Calculations on calcite-type AlBO3 [R-3c] with PBEsol yield a calculated electronic band gap of 5.79 eV.

Calculations on monoclinic Ga₄ScYN₆ [Cm] ((001) plane strained biaxially by +2.4%) with HSE06 yield a calculated electronic band gap of 3.35 eV.

Calculations on rutile SnO2 [P42/mnm] with PBEsol yield a calculated electronic band gap of 0.58 eV. Experiment gives it a band gap of 3.6 eV (bulk).

Calculations on orthorhombic MoTaTi₂Se₈ [Pmm2] ((010) plane strained biaxially by -1.2%) with LDA yield a calculated electronic band gap of 0.00 eV.

Calculations on SnGeS2 [Cc] with r2SCAN+rVV10 yield a calculated electronic band gap of 1.20 eV.

Calculations on LiCaAlF6 [P-31c] (+1.5% biaxial strain in the (0001) plane, other dimensions held) with HSE06@PBE yield a calculated electronic band gap of 9.97 eV. In experiments on unstrained LiCaAlF6 (P-31c), the optical gap is 11.07 eV (VUV absorption edge at 112 nm).

Calculations on wurtzite ZnSe [P6₃mc] ((0001) plane strained biaxially by +2%) with GW (G₀W₀@PBE) yield a calculated electronic band gap of 2.00 eV. In the lab, unstrained ZnSe (wurtzite, P63mc) shows a band gap of 2.8 eV.

Calculations on beta-Si₃N₄ ((0001) plane strained biaxially by +3.6%) with GFN1-xTB (tight binding) yield a calculated electronic band gap of 4.05 eV. In experiments on unstrained Si3N4 (amorphous), the band gap is 5.0 eV (approximate value).

With r2SCAN+D3(BJ), we obtain for PbCl2-type BaI₂ (under uniaxial strain of +0.75% in the [100] direction) a calculated electronic band gap of 3.93 eV.

With LDA, we obtain for PbSnZnTe3 [P3m1] a calculated electronic band gap of 0.00 eV.

With PBEsol, we obtain for rhombohedral Hg₃Cd₃MgTe₇ [R3m] ((0001) plane strained biaxially by +2%, remaining dimensions unchanged) a calculated electronic band gap of 0.00 eV.

Calculations on orthorhombic SnCa₂Sb [Amm2] with PBE yield a calculated electronic band gap of 0.00 eV.

Calculations on Au4Ge3Si3 [P-6m2] with LDA yield a calculated electronic band gap of 0.00 eV.

Calculations on HfZrS2Se2 [P3m1] with GW (G₀W₀@PBE) yield a calculated electronic band gap of 1.09 eV.

With GW (G₀W₀@PBE), we obtain for HfO2 [P42/nmc] (+2% biaxial strain in the (001) plane) a calculated electronic band gap of 5.72 eV. When unstrained HfO2 (monoclinic, P21/c) is measured, the band gap is 5.8 eV.

Calculations on orthorhombic ordered Hf₀.₅Zr₀.₅O₂ [Pmmn] with PBE yield a calculated electronic band gap of 4.32 eV.

With HSE06@PBE, we obtain for hexagonal Sr₃SSe₂ [P-6m2] a calculated electronic band gap of 3.15 eV.

Calculations on Sn2SSe3 [P3m1] with LDA (VWN) yield a calculated electronic band gap of 0.00 eV.

With HSE06@PBE, we obtain for h-BN [P6₃/mmc] ((0001) plane strained biaxially by -2.4%) a calculated electronic band gap of 5.02 eV. Experiment gives unstrained BN (hexagonal, P63/mmc) a band gap of 5.95 eV.

With PBE0@PBE, we obtain for monoclinic HfGe₂SiO₈ [Pm] (in the HfSn₂SiO₈ lattice) a calculated electronic band gap of 3.08 eV.

With LDA, we obtain for orthorhombic In₅Y₃N₈ [Cmm2] ((001) plane strained biaxially by +2.4%, remaining dimensions unchanged) a calculated electronic band gap of 0.83 eV.

With PW91, we obtain for trigonal ordered NiS₀.₅Se₀.₅ [P3m1] a calculated electronic band gap of 0.00 eV.

Calculations on hexagonal AgCaGe [P-62m] ((0001) plane strained biaxially by +1.5%, remaining dimensions unchanged) with PBEsol yield a calculated electronic band gap of 0.00 eV.

Calculations on monoclinic Al₂Ga₃InN₆ [Cm] with LDA yield a calculated electronic band gap of 1.74 eV.

Calculations on trigonal GaScYN₃ [P3m1] (in the YScInN₃ lattice) with AM05 yield a calculated electronic band gap of 0.88 eV.

Calculations on cubic CdF₂ (under uniaxial strain of -3% in the [110] direction) with GW (G₀W₀@PBE) yield a calculated electronic band gap of 5.44 eV. In experiments on unstrained CdF2 (Fm-3m), the band gap is 8.0 eV (approximate).

With LDA, we obtain for Mg3P2 [Pn-3m] (+0.75% biaxial strain in the (111) plane) a calculated electronic band gap of 0.94 eV. When unstrained Mg3P2 (Ia-3) is measured, the band gap is 1.6 eV (approximate value).

Calculations on W4STe7 [Cm] with r2SCAN yield a calculated electronic band gap of 0.76 eV.

Calculations on cubic TiSrO₃ [Pm-3m] ((001) plane strained biaxially by -4.5%, remaining dimensions unchanged) with LAK yield a calculated electronic band gap of 2.52 eV. Measurements on unstrained TiSrO3 (Pm-3m) find a band gap of 3.2 eV (bulk).

Calculations on HfZrCl8 [P2] (at 4 GPa) with HSE06 yield a calculated electronic band gap of 4.43 eV.

Calculations on CsGeI3 [P4/mbm] (on the lattice of CsSnI3) with PBE yield a calculated electronic band gap of 0.93 eV. Measurements on unstrained CsGeI3 (R3m) find a band gap of 1.6 eV.

Calculations on antiperovskite GaMn₃C [Pm-3m] (in the Mn₃AlC lattice) with LDA yield a calculated electronic band gap of 0.00 eV.